AlTi4C2As (space group P-6m2), under uniaxial strain of +2% in the [1-100] direction by GGA-PBEsol => cell volume per atom 13.4 Å³/atom
21R-silicon carbide (space group R3m), biaxial ε∥ = -1.6%, (0001) plane by Tersoff (force field) => cell volume per atom 10.1 Å³/atom; vs experiment: unstrained SiC (P3m1): volume 10.33 Å³/atom (diffraction)
Bi2SeTe2 (space group R3m) by LDA => cell volume per atom 31.0 Å³/atom
VTaSc2O8 (space group I-4), biaxial ε∥ = -2%, (001) plane by GGA-PBEsol => cell volume per atom 10.3 Å³/atom